alpha-PbF2 by LAK (remark: doubtful: it includes the strain energy of another functional's geometry) -> enthalpy of formation -2.84 eV atom⁻¹ [experimental value: formation enthalpy -677 kJ/mol (298.15 K, handbook compilation of thermochemical data)]
zinc-blende TiC [No. 216], neutral titanium vacancy defect, 32 atoms per supercell by DFT (LDA) -> cell spin magnetic moment 1.981 μ_B, largest single-site spin moment (m_max) 0.128 μ_B
CoHf, slab model of the (110) surface, thickness t ≈ 9 Å by DFT-PBE -> work function Φ 3.92 eV
Ag [No. 166], (0001) face, 14.0 Å thin film by DFT-PBEsol -> ⟨dNN⟩ 2.852 angstrom, slab thickness d between the centres of the outermost atoms 11.62 angstrom, shortest interatomic distance 2.850 angstrom
InGaB2N4 [No. 82], neutral indium-on-boron antisite defect (site 2 of 2), 32 atoms per supercell by HSE06@PBE -> calculated largest eigenvalue gap in the neighborhood of the Fermi level 3.456 eV, calculated highest occupied to lowest unoccupied eigenvalue gap 3.456 eV
Cs2TiCl3Br3 [R3m] by DFT-PBE (remark: doubtful: it includes the strain energy of another functional's geometry) -> enthalpy of formation -1.76 eV atom⁻¹
Ba4Hf2ZrPbO12 [I4/mmm] by DFT (r2SCAN) -> enthalpy of formation -3.21 eV atom⁻¹
Ta2O5 [Cmmm] by DFT-PBEsol -> volume 13.8 Å³/atom [experimental value: Ta2O5 (Pmmm): volume 12.73 Å³/atom (diffraction)]